DFT results

crystal	space group	case	theory	V/N [Å3/atom]	expt.
BaCdS2O8	R-3	-	SCAN+rVV10	13.2	-
rhombohedral Ga2Y3N5	R3m	-	r²SCAN	15.5	-
Ti2CuHg	P4/mmm	-	GGA-PBEsol	15.7	-
trigonal TiPtS3Se	P3m1	-	r2SCAN+D3(BJ)	19.9	-
YLu3Ni4Sb4	P-43m	-	r2SCAN+rVV10	20.1	-
baddeleyite (ZrO2)	-	-	PET-OMat-S (machine-learned potential)	12.0	volume 11.70 Å³/atom (diffraction)
tetragonal LaIr2Al2B	P4/mmm	-	vdW-DF	17.7	-
tetragonal zircon BiVO4	-	-	r2SCAN+D3(BJ)-ATM	14.2	volume 14.63 Å³/atom (diffraction)
hexagonal ZrTe	P-6m2	-	r²SCAN	24.3	volume 23.63 Å³/atom (diffraction)
tetragonal Co2PtNi	I4/mmm	-	HSE	12.9	-
orthorhombic ZnSiN2	Pna21	-	GGA-PBEsol	10.3	-
monoclinic BaSrBiSbO6	Cm	-	MACE-MPA-0 (machine-learned potential)	15.8	-
rhombohedral InGaZnO4	R3m	+0.75% axial strain in the [1-100] direction	GGA-PBEsol	11.7	-
tetragonal YAu2Ge2	I4/mmm	at a pressure of 3 GPa	r2SCAN+SOC	19.1	-
HfV3Pt4	I4mm	-	GGA-PBEsol	15.1	-
triclinic Zr2S4Br3Cl	P1	-	DFT-LDA	23.6	-
monoclinic GaAlB2N4	Cm	(100) biaxial strain, ε = -2.4%	GGA-PBEsol	8.0	-
monoclinic SrGe	P21/m	-	HSE	28.9	SrGe (Cmcm): volume 28.46 Å³/atom (diffraction)
GaB4P4Sb	Imm2	-	GGA-PBEsol	14.2	-
monoclinic AgTlO2	C2/m	-	mBEEF	16.6	-
TiAl3-type Pd3In	I4/mmm	+1% biaxial strain in the (110) plane	GGA-PBEsol	15.8	-
orthorhombic SrAg2GaGe	Imm2	-	PET-MAD-S 1.6 (machine-learned potential)	21.7	-
orthorhombic AuGaSSe	I212121	-	HISS	22.5	-
PdAuCuZn	Pmmm	-	DFT-LDA	13.5	-